[GW (G0W0 from HSE06)] MgZnS2 [P-4m2], +1.5% biaxial strain in the (001) plane, other dimensions held: calculated electronic band gap = 4.47 eV
[DFT (LDA)] FeCo5Li2 [I4/mmm], on the lattice of FeCo5Zn2: calculated electronic band gap = 0.00 eV
[DFT (LDA)] HfSnPtS6 [P3m1]: calculated electronic band gap = 0.65 eV
[HSE06+D3] N [P63/mmc], at 1.5 GPa: calculated electronic band gap = 8.70 eV [experiment: N2 (Pa-3): optical gap 8.5 eV (film, 6 K, VUV absorption)]
[SCAN0] HgZnSe2 [R3m]: calculated electronic band gap = 1.51 eV
[r2SCAN+D3(BJ)] ZrSeTe [P-1], on the lattice of ReSeTe: calculated electronic band gap = 0.00 eV
[DFT-HSE06] Ir2TeSeF2 [P3m1], P3m1 order with 25% unlike pairs: calculated electronic band gap = 0.00 eV
[HSE06+D3(BJ)] CH7N7O4 [Pc], +2.4% biaxial strain in the (001) plane: calculated electronic band gap = 3.93 eV
[B3LYP] KAu2P [I-42d], +1.5% biaxial strain in the (001) plane, other dimensions held: calculated electronic band gap = 1.88 eV
[vdW-DF3-opt2] CuBi [Pmma]: calculated electronic band gap = 0.00 eV [experiment: CuBi (NiAs type, P63/mmc): band gap 0 eV (a metal, no gap)]
[optPBE-vdW] Sn5S2SeTe2 [R-3m], +1.6% biaxial strain in the (0001) plane, other dimensions held: calculated electronic band gap = 0.00 eV
[DFT-HSE06] gamma-manganese(II) sulfide, at 4.5 GPa (remark: not the ground state; doubtful): calculated electronic band gap = 1.22 eV
[DFT-PBEsol] Ag6AlIn3 [Cm]: calculated electronic band gap = 0.00 eV
[TM] Eu2CN2O2 [P-3m1]: calculated electronic band gap = 0.00 eV
[WC] Sc4InSeS2 [P2/m]: calculated electronic band gap = 0.00 eV
[r2SCAN+SOC] MgSnSSe [P6_3mc]: calculated electronic band gap = 1.37 eV
[HSE12s] TiNi6Ga [P4/mmm], +3.6% shear strain between [100] and [001]: calculated electronic band gap = 0.00 eV
[DFT-HSE06] Pb3Hg2Se2Te3 [R3m]: calculated electronic band gap = 0.29 eV
[DFT-r2SCAN] Ta4Ir5P5 [I-4], at 6 GPa: calculated electronic band gap = 1.14 eV
[DFT-HSE06] BaAg2SiSe2Te2 [Fmm2]: calculated electronic band gap = 1.29 eV
[DFT-HSE06] Cs2PdS2 [Cmc2_1], -3.6% biaxial strain in the (100) plane, other dimensions held: calculated electronic band gap = 2.22 eV
[DFT-HSE06] IrCo2PdGa4 [C2/m], C2/m order: calculated electronic band gap = 0.00 eV
[HSE06+D3] SnH3Cl [Cmc21], at 1 GPa: calculated electronic band gap = 5.59 eV
[DFT-PBEsol] CaPdPO6 [P312], on the lattice of BaPdPO6: calculated electronic band gap = 0.00 eV